First-principles data

When Au$_{3}$In$_{3}$Sn$_{2}$ (110) [Pmm2] (9.5 Å thin film) is calculated with HSE06, the E$_{vac}$ − E$_{F}$ is 4.34 eV.

We ran r2SCAN on the (110) surface of Y3Rh2Ag [P4/mmm] (9.6 Å film) and found that its E$_{vac}$ − E$_{F}$ is 3.42 eV.

When a (110)-oriented slab of Ru$_{2}$AuAl$_{3}$ (approximately 11 Å thick, indexed in the ordered unit cell, with Ga on the outermost Al sites) is calculated with HSE06, the E$_{vac}$ − E$_{F}$ is 4.71 eV.

We ran vdW-DF3-opt1 on a (100) film of NbIr2Cu (about 8 Å thick ({110} on the underlying tetragonal axes)) and found that its E$_{vac}$ − E$_{F}$ is 4.85 eV.

We ran mBEEF on SrMg$_{5}$Pd$_{2}$ (010) [Immm] (12.2 Å thin film) and found that its E$_{vac}$ − E$_{F}$ is 3.34 eV.

When a (100)-oriented slab of Mg$_{4}$Pt$_{2}$Ga$_{3}$ (approximately 14 Å thick, indexed in the ordered unit cell, with In on the outermost Mg sites) is calculated with HSE06, the E$_{vac}$ − E$_{F}$ is 4.27 eV.

When the (111) surface of Y2Ni6B [Fm-3m] (17.8 Å film) is calculated with r2SCAN, the E$_{vac}$ − E$_{F}$ is 3.78 eV.

We ran HSE06 on Sc$_{2}$CuGa$_{3}$ (11$\bar{2}$0) [P3m1] (6.3 Å thin film) and found that its E$_{vac}$ − E$_{F}$ is 4.12 eV.

When Co$_{2}$ZnSn$_{4}$ (10$\bar{1}$1) [R$\bar{3}$m] (10.8 Å thin film) is calculated with rev-vdW-DF2, the E$_{vac}$ − E$_{F}$ is 4.53 eV.

We ran r2SCAN on CaAg$_{3}$In (100) [I4mm] (4.1 Å thin film) and found that its E$_{vac}$ − E$_{F}$ is 3.50 eV.

When InAl$_{4}$PSb$_{4}$ (100) [I$\bar{4}$] (4.8 Å thin film) is calculated with r2SCAN (remark: doubtful), the E$_{vac}$ − E$_{F}$ is 4.97 eV.

We ran HSE06 on Pt$_{2}$Cu (10$\bar{1}$1) [R$\bar{3}$m] (11.6 Å thin film) and found that its E$_{vac}$ − E$_{F}$ is 5.49 eV.

When TiW$_{2}$ (001) [I4/mmm] (4.7 Å thin film) is calculated with PBEsol, the E$_{vac}$ − E$_{F}$ is 3.85 eV.

We ran r2SCAN on the (101) surface of AuAg2S2 [I4/mmm] (3.6 Å film) and found that its E$_{vac}$ − E$_{F}$ is 5.91 eV.

When the (11-20) surface of CaAu2AgAl2 [P-3m1] (6.6 Å film) is calculated with rMS-RPBEl, the E$_{vac}$ − E$_{F}$ is 4.06 eV.

Measurements on FeSi2 (Cmce) find a work function of 4.7 eV (film, ultraviolet photoelectron spectroscopy). We ran HSE06 on the (101) face of linzhiite (iron disilicide) (4.8 Å thin film) and found that its E$_{vac}$ − E$_{F}$ is 4.44 eV.

When Pd$_{2}$Au$_{3}$CuSn$_{6}$ (10$\bar{1}$0) [P$\bar{3}$m1] (3.6 Å thin film) is calculated with PBEsol, the E$_{vac}$ − E$_{F}$ is 4.44 eV.

We ran PBEsol on Rh$_{2}$In$_{2}$Sn (100) [P4/mbm] (10.6 Å thin film) and found that its E$_{vac}$ − E$_{F}$ is 4.43 eV.

When a (0001) film of BaMo3Te3 (about 11 Å thick, with Ca for the outermost Ba) is calculated with optB88-vdW, the E$_{vac}$ − E$_{F}$ is 3.75 eV.

When the (010) surface of Cu2GeTe3 [Imm2] (18.8 Å film) is calculated with GAM, the E$_{vac}$ − E$_{F}$ is 4.47 eV.

We ran optPBE-vdW on a N$_{\mathrm{S}}$ center (site 3 of 4) in a sheet of Sn$_{3}$GeS$_{4}$Se$_{4}$ (1/12 substitution) and found that its E$_{vac}$ − E$_{F}$ is 6.17 eV.

We ran PBEsol on the (10-10) surface of Ca2Ag6Zn [P-3m1] (10.1 Å film) and found that its E$_{vac}$ − E$_{F}$ is 3.39 eV.

We ran HSE06 on the (11-20) surface of Sc4GaGeC2 [P-6m2] (8.2 Å film) and found that its E$_{vac}$ − E$_{F}$ is 2.93 eV.

When Ag$_{2}$CuAl$_{2}$ (11$\bar{2}$0) [R3m] (7.1 Å thin film) is calculated with PBEsol, the E$_{vac}$ − E$_{F}$ is 4.32 eV.